formula, space group, system, theory, result, measured
AsTaO4, Pnc2, -, GGA-PBEsol, "average high-frequency dielectric constant 6.087; n_avg (long-wavelength limit, mean over directions) 2.467", -
Nb2SrCa3O9, P-3m1, -, AM05, electron effective mass m* 0.88 m₀, -
CdAgPO4, I-4, on the lattice of NaCdPO4, HSE06, calculated bandgap 3.1 eV, -
Al2Au2MgBa, P-3m1, -, GGA-PBEsol, atomic volume 23 Å³ per atom, -
ZnCa3O, Pm-3m, -, SevenNet-0 (machine-learned potential), longitudinal wave velocity of the polycrystalline aggregate 5.573 km s⁻¹; aggregate shear-wave velocity V_S 3.065 km s⁻¹; θ_D from elastic constants 359.2 K, -
Rb2CsBr3, P-3m1, -, LDA, electron effective mass m* 0.34 m₀, -
rhombohedral BaBiO3, R-3, -, r²SCAN, lattice parameter a 6.196 Å; lattice parameter c 14.96 Å; density 7.900 g/cc; mean NN distance 2.264 Å; minimum distance from O to its nearest neighbors 2.126 Å; maximum distance from O to its first-shell neighbors 2.297 Å, "a = 6.173, c = 15.015 Å (diffraction); BaBiO3 (orthorhombic): density 7.88 g/cm³"
AlLuBr4Cl2, C2, -, HSE06+D3, calculated bandgap 5.1 eV, -
Al5P3Sb2, Imm2, -, GGA-PBEsol, atomic volume 24 Å³ per atom, -
CGe8Si3, P3m1, -, PET-OMAD-S (machine-learned potential), heat of formation 0.2 eV per atom, -
MoMgSe4, C2/c, "+3% biaxial strain in the (010) plane, other dimensions held", HSE06, calculated smallest valence-to-conduction band gap at the same k-point 0.718 eV, -
BeCsCl3, Cmc2_1, -, EV93, hole effective mass (harmonic mean over directions) 2.627 m₀, -